Simulation summary

- orthorhombic MoN₆Zr₃ (Cmcm, #63): r²SCAN V/N 14 Å³/atom
- Nb2SiO5 (P-1): r²SCAN V/N 12 Å³/atom
- monoclinic GaHfO₆Sb (P2₁/c, #14): r²SCAN+rVV10 V/N 11 Å³/atom
- monoclinic BGeO₅Sc (C2/c, #15): r²SCAN+rVV10 V/N 9 Å³/atom
- C40 Si₂V (P6₂22, #180), no spin: r²SCAN V/N 12 Å³/atom; vs experiment: Si2V (P6422): volume = 12.82 Å³/atom (diffraction)
- hexagonal CrN₂ (P6̄m2, #187): r²SCAN V/N 8 Å³/atom
- monoclinic O₅RuV₂ (P2/c, #13): HSE V/N 10 Å³/atom
- hexagonal BaCO₃ (P6̄c2, #188): r²SCAN V/N 18 Å³/atom; vs experiment: BaCO3 (Pnma): volume = 15.19 Å³/atom (diffraction)
- orthorhombic BCuS₂ (C222, #21): r²SCAN V/N 14 Å³/atom
- hexagonal BiFe (P6₃/mmc, #194): r²SCAN+rVV10 V/N 21 Å³/atom
- NbMoMn3P5 (P63mc): r²SCAN+rVV10 V/N 14 Å³/atom
- triclinic AsS₃Sc (P1̄, #2), no spin: r²SCAN+rVV10 V/N 23 Å³/atom
- monoclinic Cu₅Sb₃Th (P2₁/m, #11): r²SCAN+rVV10 V/N 19 Å³/atom
- CoMn2O5 (P21): r²SCAN+U V/N 10 Å³/atom
- orthorhombic BiNiY (Pnma, #62): r²SCAN V/N 21 Å³/atom
- orthorhombic Ag₃GaO₅Sn (Cmc2₁, #36): r²SCAN+rVV10 V/N 13 Å³/atom